Calculated properties

When MgHfO3 in R3c, no. 161 is calculated with r²SCAN, the cell volume per atom is 11 Å³/atom.

When V5O12 in P2_1/c, no. 14 is calculated with r²SCAN+U, the cell volume per atom is 15 Å³/atom.

When ScCu2 in I4/mmm, no. 139 is calculated with r²SCAN, the cell volume per atom is 15 Å³/atom.

When Ca2NiWO6 in P2_1/c, no. 14 is calculated with r²SCAN+U, the cell volume per atom is 11 Å³/atom. Measurements on Ca2NiWO6 (P21/c) find a volume of 11.50 Å³/atom (diffraction).